Simulation summary

With mBJ, we obtain for CuBiO2 (space group P3m1) (at 8 GPa) an electron effective mass of 1.80 m₀. Calculations on a freestanding sheet of ordered TiSe0.25S1.75 (uniaxial ε = +1.5% along the shortest lattice translation) with GFN1-xTB (tight binding) (remark: doubtful: the cells may differ in a second way, such as a distortion that only some of them made, so their differences needn't come from the stated change) yield a computed direct gap Eg,dir of 0.478 eV. With AM05, we obtain for CaMn2P2 (space group #164) (treated as non-magnetic) a computed band gap Eg of 0.0 eV. With RPBE, we obtain for wurtzite ZnTe (space group #186) a stiffness matrix element C44 of 12.39 GPa, a Poisson's ratio from the Hill-averaged bulk and shear moduli of 0.293, a vL (polycrystal) of 3.330 km s⁻¹, a S-wave velocity of the polycrystalline material of 1.803 km s⁻¹ and a Debye temperature from elastic wave velocities of 188.4 K. Experiment gives ZnTe (F-43m) a Poisson's ratio of 0.3, a longitudinal speed of sound of 3.8 km/s (298 K) and a Debye temperature of 225 K (from low-temperature elastic constants, on a single crystal). Calculations on ordered MoSe0.25Te1.75 (space group #6) (ε_biax = +1.5% in the (001) plane) with rev-vdW-DF2 yield an atomic volume of 25 Å3/atom. Calculations on InGaN2 (space group Cm) (+1.5% uniaxial strain along [010]) with HSE06@PBE yield a computed direct gap Eg,dir of 1.338 eV. Experiment gives In0.5Ga0.5N (alloy, wurtzite, P63mc) a band gap of 1.75 eV (film, 295 K, optical absorption). With SevenNet-l3i5 (machine-learned potential), we obtain for RbLaZr2O6 (space group #123) a Hill shear modulus of 79.55 GPa, a Young's modulus (Voigt–Reuss–Hill average) of 203.5 GPa, a stiffness matrix element C11 of 281.2 GPa, a stiffness matrix element C12 of 73.19 GPa, a stiffness matrix element C13 of 89.11 GPa and a stiffness matrix element C33 of 319.2 GPa. With DFT (LDA), we obtain for BeGeCTe (space group #160) (remark: doubtful: it includes the strain energy of another functional's geometry) an E_form of 0.7 eV atom⁻¹. Calculations on 2H-SnS2 (space group #164) (under +3% shear between [11-20] and [1-100]) with DFT (LDA) yield an E(ε) − E(0) of 3.122 meV per atom and a σ_shear of 1.557 GPa. With DFT (LDA), we obtain for Ta2O5 (space group #12) (remark: doubtful) a directionally averaged hole effective mass (harmonic mean) of 1.282 m₀. Calculations on Gd2O2Se (space group P-3m1) (+0.75% uniaxial strain along [0001]) with DFT-PBEsol (remark: without LO-TO splitting) yield a highest optical phonon frequency at Γ of 426 cm⁻¹. With MACE-MPA-0 (machine-learned potential), we obtain for ω-Ti (ε_biax = +0.8% in the (11-20) plane) a softest optical mode frequency at q = 0 (negative if unstable) of 84.11 cm⁻¹. Calculations on Y2GeSiO7 (space group #6) with SevenNet-0 (machine-learned potential) yield an atomic volume of 14 Å3/atom. Calculations on W2MoReTe8 (space group #6) (+0.8% [100] uniaxial strain) with DFT-PBE yield a DOS near EF (about ±0.4 eV) of 0.361 states/eV per atom. Calculations on Hf2TaTiO8 (space group #115) with DFT (r2SCAN) yield a largest atomic spin magnetic moment of 0.593 μ_B. Calculations on HfSnSe2Te2 (space group #6) (ε_biax = +2.4% in the (100) plane) with r2SCAN+D3(BJ) (remark: doubtful) yield an E(ε) − E(0) of 10.55 meV per atom.